Simulation summary

InCu₄Pt (P6̄m2) was studied in r2SCAN meta-GGA, where its average DOS within approximately ±0.2 eV of the Fermi level equals 0.349 states/eV per atom.
When C18H10Cl2O2S2 (P-1) at ambient pressure is measured, the optical gap is 2.08 eV (295 K, optical spectroscopy). Within r2SCANh, C₁₈H₁₀Cl₂O₂S₂ (P1̄) (under 0.5 GPa) is found to have a calculated minimum direct band gap of 1.985 eV.